Calculated properties

ZrTiVO6 (space group Pca21) by r2SCAN+U => theoretical smallest direct band-gap energy E_g,dir 0.88 eV
CaYFe₄Si₄ (space group P4/mmm) by DFT-PBEsol (remark: the magnetic order is undecided) => net magnetization 0.18 μ_B/atom
Pd₂TiO₆ (space group P2/m) by r2SCANh => E_f -1.36 eV/atom
aluminium phosphate (AlPO₄) (space group Cmcm) by DFT-r2SCAN => K_0 135 GPa; vs measured: bulk modulus = 118 GPa
magnesium oxide (MgO) (space group I4/m) by r2SCAN+rVV10 => theoretical density 2.50 g cm⁻³, cohesive energy (E_coh) 5.17 eV/atom; vs measured: MgO (cubic, Fm-3m): cohesive energy = 5.17 eV per atom (atomization enthalpy at 298 K, thermochemical cycle); MgO (periclase, Fm-3m): density = 3583 kg/m³, or 3.583 g/cm³
anti-Ruddlesden–Popper Ba₄As₂O by r2SCAN+rVV10 => K_0 44 GPa
SrHfS₄ (space group P4₂/mmc) by r2SCAN+rVV10 => net magnetization 0.00 μ_B/atom
Cs₂XeF₆ (space group Cmce) by DFT-r2SCAN => volume per atom 23.3 A^3/atom